BrCs2I5Sn (space group I4mm); AM05; calculated largest gap near E_F 2.173 eV; calculated energy of the lowest unoccupied state relative to the highest occupied state 0.288 eV [expt.: BrCs2I5Sn (alloy, Fm-3m): optical gap = 1.38 eV (film, UV-vis-NIR absorption edge)]
Ca2Si2As2PBr3 (space group Cm); PET-OMat-S (machine-learned potential); E_form -0.70 eV per atom
FeNiSe2 (space group P-3m1), (11-20) surface, 5.4 Å film; DFT (PBE) (remark: doubtful); E_vac − E_F 4.75 eV
InGaSSe (space group P63mc), sheet, 2 layers; DFT-LDA (remark: doubtful); conduction band minimum below the vacuum level 4.16 eV
rubidium lanthanum oxide (RbLaO2) (space group R-3m), P_O, 1 in 14; DFT (PBE); total spin magnetic moment of the cell 1 μ_B
C2SiZr (space group R3m); GLLB-SC; calculated smallest valence-to-conduction band gap at the same k-point 2.091 eV
B2CTe, Sb_Te in a sheet, 11.1% Sb; DFT (PBEsol); separation of the outermost nuclei along the surface normal 3.304 angstrom; mean dopant-site bond length (CN = 3) 2.298 angstrom; change in the in-plane area per atom -1.178 %
zinc blende AlN, neutral H_i, 32-atom cell; DFT-LDA (remark: doubtful); total spin magnetic moment of the cell 0.000 μ_B; largest single-site spin moment (m_max) 0.000 μ_B